LaCo9Ge4 (I4/mcm): calculated and measured properties

Lattice constant a: calculated: PBE 7.912 Å | experiment: 7.983 Å (polycrystal, 295 K, powder XRD)
Lattice constant c: calculated: PBE 11.85 Å | experiment: 11.874 Å (polycrystal, 295 K, powder XRD)